r2SCAN+rVV10 gives C15H12Au2Cl6N4 in P-1 a volume per atom of 13.0 Å³/atom.

r2SCAN+rVV10 gives Ni1 Rb2 S4 Ta1 in Fddd a volume per atom of 27.2 Å³/atom.

r2SCAN predicts that Hf1 Pd1 Rh1 Zr1 in F-43m has a volume per atom of 17.9 Å³/atom.

r2SCAN predicts that Cd23 Th6 in Fm-3m has a volume per atom of 23.8 Å³/atom.

r2SCAN+rVV10 gives C₁₀H₁₅Cl₂N₃Zn in P-1 a volume per atom of 9.9 Å³/atom.

r2SCAN+U gives Cs3 Fe1 O4 in Imm2 a volume per atom of 23.3 Å³/atom.

r2SCAN+U predicts that Co1 Cr1 O6 Pt1 in C2/c has a volume per atom of 10.1 Å³/atom.

r2SCAN gives C1 Cl2 La4 N1 in P2/m a volume per atom of 22.8 Å³/atom.

r2SCAN predicts that LaY2Co in Cmcm has a volume per atom of 27.8 Å³/atom.

r2SCAN+rVV10 predicts that 1T-palladium diselenide has a volume per atom of 19.9 Å³/atom. Measurements on PdSe2 (Pbca) find a volume of 21.20 Å³/atom (diffraction).

r2SCAN predicts that Ag1 Ca2 Cs3 F9 in C2/m has a volume per atom of 18.2 Å³/atom.

r2SCAN gives ordered SrIn₂.₅Al₁.₅ in P-4m2 a volume per atom of 26.4 Å³/atom.

r2SCAN predicts that La2Pt4Ga3P in P-4m2 has a volume per atom of 19.1 Å³/atom.

r2SCAN gives CaZn2Sn2 in P21/m a volume per atom of 23.2 Å³/atom.

r2SCAN predicts that Ta3Fe8Pt in R3m has a volume per atom of 13.2 Å³/atom.

r2SCAN+rVV10 predicts that C10H16O5 in P-1 has a volume per atom of 8.1 Å³/atom.

r2SCAN+rVV10 predicts that Cs2 Li1 Sb2 Ti1 in Ibam has a volume per atom of 34.5 Å³/atom.

r2SCAN predicts that C1 Ge2 Sc2 Ti2 in I4/mmm has a volume per atom of 17.0 Å³/atom.

r2SCAN gives In2 Mg6 Sn1 in P4₂/mnm a volume per atom of 22.8 Å³/atom.

r2SCAN+U predicts that Br1 Fe1 O2 Sr1 in C2/m has a volume per atom of 19.1 Å³/atom.

r2SCAN+U+rVV10 predicts that Br9 Mn2 Na1 Tl3 in P-3m1 has a volume per atom of 29.6 Å³/atom.

r2SCAN gives C1 Co1 Ti3 in Cmcm a volume per atom of 13.1 Å³/atom.

r2SCAN gives Pd4Cu3Te in Fmmm a volume per atom of 14.6 Å³/atom.

r2SCAN predicts that CuAg2Zn in Imm2 has a volume per atom of 14.9 Å³/atom.